Simulation summary

When Bi₂KNbO₆ (space group C2/m) is calculated with MS-PBEl (remark: doubtful: it includes the strain energy of another functional's geometry), the formation energy from the elements is -1.75 eV/atom.

We ran PET-MAD-S 1.6 (machine-learned potential) on CuPt-ordered InP₀.₅As₀.₅ and found that its polycrystalline transverse sound velocity is 2.266 km s⁻¹ and its Debye temperature from elastic constants is 251.3 K.

When CeOPPt (space group P4/nmm) is calculated with DFT-PBEsol, the cell volume per atom is 15.7 Å^3/atom.

When Ge₂MoZr₂ (space group P4/mbm) (+3% equibiaxial strain in (100)) is calculated with revTPSS, the calculated band-gap energy is 0.00 eV.

We ran DFT-PBEsol on Pd₃Si₄ (space group C2/m) (+3% equibiaxial strain in (100)) and found that its strain energy per atom is 18.77 meV/atom and its mean in-plane normal stress in the tension-positive convention is 6.145 GPa.

We ran DFT-HSE06 on In₃Os (space group P4₂/mnm) and found that its density is 9.825 g/cm³, its mean nearest-neighbour distance is 2.670 Å, its unit cell dimension a is 7.020 Å, its unit-cell edge length c is 7.335 Å and its Os-site bond length averaged over the 9 nearest neighbours is 2.772 Å.

When Hg₃SSe₂ (space group P3m1) (ε_[0001] = +2%, uniaxial) is calculated with GAM, the cell volume per atom is 31.6 Å^3/atom.

When Fe₂Si₂Th (space group I4/mmm) is calculated with PET-OMat-S (machine-learned potential) (remark: without LO-TO splitting), the highest-frequency Γ mode without LO–TO splitting is 411 cm-1.

When Al₂Co₃Nb (space group P4/mmm) is calculated with WC, the mean density of states in a window of roughly ±0.2 eV centred on EF is 0.520 states/eV per atom.

Experiment gives unstrained ZrO2 (P21/c) a volume of 11.88 Å³/atom (diffraction). We ran DFT-PBEsol on antipolar orthorhombic zirconium oxide (-0.8% equibiaxial strain in (001)) and found that its cell volume per atom is 11.0 Å^3/atom.

We ran PBEsol+DMFT on MoSe₂Ta₂Te₄ (space group P3m1) and found that its largest long-lived d-shell local moment in the paramagnetic state is 0.081 μ_B, its largest unscreened (instantaneous) d-shell local moment is 1.803 μ_B and its quasiparticle mass enhancement 1/Z is 1.012.

When Bi₃S₃Sb (space group P2₁/m) is calculated with ωB97X, the calculated smallest direct gap is 4.760 eV.

We ran DFT-HSE06 on Ag₃HfNaS₄ (space group P-43m) and found that its cell volume per atom is 25.7 Å^3/atom.

When BaC₅LaTi₂ (space group P4/mmm) is calculated with DFT-r2SCAN, the bulk modulus B is 122 GPa.

When AlMn₂Si (space group I4/mmm) (ferromagnetic) is calculated with DFT-r2SCAN, the net magnetic moment μ is 1.20 μ_B/atom.

When As₄CaLaNi₄ (space group P4/mmm) is calculated with DFT-r2SCAN, the mean density of states in a window of roughly ±0.2 eV centred on EF is 0.521 states/eV per atom, the shear modulus (VRH average) is 43.07 GPa, the E_Hill is 112.6 GPa, the elastic stiffness c11 is 194.2 GPa, the elastic stiffness c12 is 39.77 GPa and the elastic stiffness c13 is 79.67 GPa.